Simulation summary

compound, symmetry, case, method, remark, result, lab value
Ag18 Au1 Bi5 Se18, P1, -, r2SCAN+rVV10, -, formation energy per atom -0.2 eV atom⁻¹, -
Ti(CO3)2, Pa-3, -, DD-RSH-CAM, -, calculated Eg^dir − Eg (DD-RSH-CAM) 0.00 eV, -
Ag1 Ba1 Zn1, P6̄m2, (101̄1) surface, the study of adsorption in BEEF-vdW (on RPBE's structures), -, BEEF-vdW error estimate for E_ads(H) 0.09 eV; BEEF-vdW uncertainty in the adsorption energy of CO 0.18 eV; BEEF-vdW ensemble spread of the difference between the H* and CO* binding energies 0.10 eV, -
Mg3Nb6O11, P-3m1, (0001) surface, r2SCAN+rVV10, -, electron affinity at the semilocal level 2.93 eV; ionization energy (IE) calculated with a semilocal XC functional 3.41 eV, -
Ta2Be3, Cmcm, (041) surface, r2SCAN meta-GGA, -, surface formation energy 3.0 J/m², -
tetragonal ZnP₂, -, -, r2SCAN meta-GGA, -, calculated direct band gap 1.75 eV, smallest direct gap 2.46 eV (at an unstated temperature)
BaCu2Te2, Pnma, (210) surface, r2SCAN+rVV10, may be polar, surface formation energy 0.6 J/m², -
InAsS4, I-4, Mo on In's site, "r2SCAN+rVV10, against HSE06's band edges", -, donor ionization energy ΔED from the conduction band edge 1.38 eV; energy of the defect's acceptor level (E_VBM = 0) 1.83 eV; depth ΔE of the deepest defect level from the closer of Ec and Ev 1.38 eV, -
Mg7In5, C2/m, -, r2SCAN meta-GGA, -, incompressibility 44 GPa, -
Ca1 Mg1 P2 Pt2, Pmc2₁, -, r2SCAN meta-GGA, -, incompressibility 110 GPa, -
La2 O2 Te1, I4/mmm, (103) surface, r2SCAN meta-GGA, -, ionization potential 3.6 eV, -
Pd1 Sc1 Si1, Pnma, -, r2SCAN+rVV10, -, ρ 6.06 g/cm3; energy above the lowest-energy combination of other phases -24 meV atom⁻¹; cohesive energy 5.51 eV atom⁻¹; D(EF) 0.52 per eV per atom, -
Pt1 Rh5, Cmmm, -, r2SCAN meta-GGA, -, elongation of the equilibrium crystal habit 1; flatness of the Wulff polyhedron 1.01; ⟨γ⟩_Wulff 2.285 J/m²; formation energy ΔEf for a 5 nm crystallite 0.240 eV atom⁻¹; sphericity of the Wulff shape 0.93, -
Mn1 O5 V2, Cmcm, -, r2SCAN+U+rVV10, -, formation energy per atom -2.4 eV atom⁻¹, -
As2 O8 Zn3, P2₁/c, (001) surface, r2SCAN+rVV10, -, surface formation energy 0.8 J/m², -
zinc-blende AgI, -, -, r2SCAN+rVV10, -, modulus of rigidity (G) 4 GPa; modulus of elasticity in tension 12 GPa, "AgI (β, P63mc): shear modulus 4.4 GPa, Young's modulus 12 GPa"